First-principles data

At the PBEsol level, the (110) surface of tetragonal NiMnCoFe in P4mm, no. 99 (8.2 Å slab) shows a work function of 4.48 eV. At the PBE+D3(BJ) level, a 2D sheet of hexagonal VPBr in P6_3mc, no. 186 (number of layers: 2) (remark: doubtful) shows a work function of 4.12 eV. At the RPBE level, the (010) surface of monoclinic TiGeSi in C2/c, no. 15 (8.3 Å slab) shows a work function of 4.31 eV. At the PBEsol level, a (001) thin film of PdHfSi (~11 Å thick, outermost Si replaced by Ta) shows a work function of 3.87 eV. At the PBEsol level, the (100) surface of Si3C2Ge in I-4m2 (9.8 Å film) (remark: doubtful: the k-mesh, or the interpolation on it, may be too coarse) shows a work function of 4.45 eV. According to PBE+D3(BJ), a 2D sheet of monoclinic MoTe2 (number of layers: 2) has a work function of 4.44 eV. Experiment gives MoTe2 (1T' (monoclinic), P21/m) a work function of 4.5 eV (film, UPS). According to PBE, a (001) thin film of Ag (slab thickness of about 10 Å) has a work function of 4.29 eV. At the RPBE+D3 level, the (110) surface of tetragonal AlCu in P4/mmm, no. 123 (10.3 Å slab) shows a work function of 4.41 eV. At the PBE+D3(BJ) level, a 2D sheet of 3R-TaSe2 (number of layers: 2) shows a work function of 5.40 eV. As measured, TaSe2 (P63/mmc) has a work function of 5.5 eV (film, 4 layers, in-situ ultraviolet photoemission). At the PBE level, the (010) surface of orthorhombic ordered W0.75Mo0.25 in Cmmm, no. 65 (9.0 Å slab) shows a work function of 4.74 eV. At the r²SCAN level, the (001) surface of rocksalt HfN in Fm-3m, no. 225 (15.9 Å slab) shows a work function of 2.17 eV. In experiments on HfN (Fm-3m), the work function is 3.7 eV. At the PBEsol level, the (001) surface of MnP-type VAs in Pnma (9.4 Å film) shows a work function of 4.69 eV. According to LDA, the (100) surface of monoclinic Ni5Pd2 in C2/m, no. 12 (8.0 Å slab) has a work function of 4.75 eV. According to PBE, the (001) surface of rutile VO2 in P42/mnm (5.7 Å film) has a work function of 4.86 eV. In the lab, VO2 (P21/c) shows a work function of 4.81 eV. According to r²SCAN, the (100) surface of orthorhombic GaIn2Te3 in Immm, no. 71 (6.5 Å slab) has a work function of 4.71 eV. According to PBEsol, the (110) surface of Si3Ge2C3 in Fmm2 (11.9 Å film) has a work function of 4.82 eV. At the PBE level, the (10-11) surface of rhombohedral Al4Co in R-3m, no. 166 (7.3 Å slab) shows a work function of 4.26 eV. According to r²SCAN, the (001) surface of rocksalt InN in Fm-3m, no. 225 (7.0 Å slab) has a work function of 4.32 eV. According to PBEsol, the (100) surface of NaLiAsPN4 in I-4 (7.4 Å film) has a work function of 5.86 eV. At the PBE+D4 level, the (101) surface of tetragonal AuNa2 in I4/mcm, no. 140 (4.4 Å slab) shows a work function of 2.81 eV. At the PBEsol level, the (010) surface of orthorhombic ordered TaAs0.5P0.5 in Imm2, no. 44 (5.1 Å slab) shows a work function of 4.58 eV. According to PBEsol, the (010) surface of orthorhombic Cu2Ni in Immm, no. 71 (8.8 Å slab) has a work function of 4.88 eV. According to PBEsol, the (001) surface of rocksalt NbC (6.7 Å slab) has a work function of 3.63 eV. In experiments on NbC (Fm-3m), the work function is 3.8 eV. At the r²SCAN+rVV10 level, a 2D sheet of tetragonal FeTe in P4/nmm, no. 129 (number of layers: 2) shows a work function of 4.81 eV. In experiments on FeTe (P4/nmm), the work function is 4.43 eV (film, 10 layers, (001) face, UPS).